When Si substituting for Al (4-fold site) in Ba4CaInAl5 in P-6m2 (1 in 20) is calculated with PBEsol, the substitution energy is -0.26 eV. When AsSBr in P2₁/m is calculated with r2SCAN+D3(BJ), the energy of formation is -0.41 eV/atom. We ran PET-OMAD-S (machine-learned potential) on a neutral Pd vacancy (site 2 of 5) in Hf3Pd12Ag in P4/mmm (32-atom cell, from the pure elements) and found that its defect formation energy is 1.52 eV. We ran r2SCAN-L on a sheet of TiS2 in C2/m (4 layers) (remark: doubtful: the gap is so narrow that the bands may be crossed or inverted) and found that its calculated band gap is 0.12 eV. Experiment gives TiS2 (P-3m1) a band gap of 1.0 eV (film, 1 layer, ARPES). We ran r²SCAN on TiCo₃Al₂ in P4/mmm and found that its net moment is 0.22 μB/atom. When V substituting for Ta in TaS2 in R-3m (1 in 8) is calculated with HSE06+D3(BJ) (remark: doubtful), the net spin moment of the cell is 4 μB. We ran AM05 on a (112̄0) slab of LaYZn₂In₂ in P3̄m1 (4.6 Å thick) and found that its work function is 3.27 eV. We ran HISS on Y₆Rh₅Ga in Immm and found that its calculated band gap is 0.00 eV. We ran HISS on Te substituting for Se in a sheet of HfSe2 (1 in 32) and found that its calculated widest gap near the Fermi level is 1.641 eV and its calculated gap between filled and empty levels is 1.641 eV. We ran PBEsol on a (100) thin film of YZrAs (thickness t ≈ 8 Å (ordered-cell indices), Dy substitution at the outermost Y sites) and found that its spin polarisation near the Fermi level is -45.11 % and its largest spin moment on one atom is 4.636 μB. When a (110) slab of Rh₅Pd in P4/mmm (7.6 Å thick) is calculated with vdW-DF, the density of states within about 0.2 eV of the Fermi level is 1.899 states/eV per atom. We ran vdW-DF-C09 on HgZnS2 in Pmc21 and found that its energy of formation is -0.63 eV/atom. We ran HSE12 on a (0001) slab of C40 NbGe₂ (9.0 Å thick) (remark: doubtful: it includes the strain energy of another functional's geometry) and found that its surface energy is 2.14 J/m2. When Ti7BiGa4N4 in P-6m2 (middle pair) is calculated with r2SCAN+SOC, the density of states within about 0.4 eV of the Fermi level is 0.486 states/eV per atom and the interaction energy of the pair (negative for attraction) is -0.321 eV. We ran LDA on a neutral Y vacancy (V_{Y}) in Y₂AgGa₉ in P4/mmm (supercell size: 24 atoms, reference: pure elements) (remark: doubtful: it includes the strain energy of another functional's geometry) and found that its defect formation energy is 3.17 eV. We ran OFR2 on La₃Fe₂B₂N₃ in I4/mmm and found that its density of states within about 0.2 eV of the Fermi level is 0.306 states/eV per atom, its spin polarisation near the Fermi level is 1.91 % and its largest spin moment on one atom is 1.830 μB.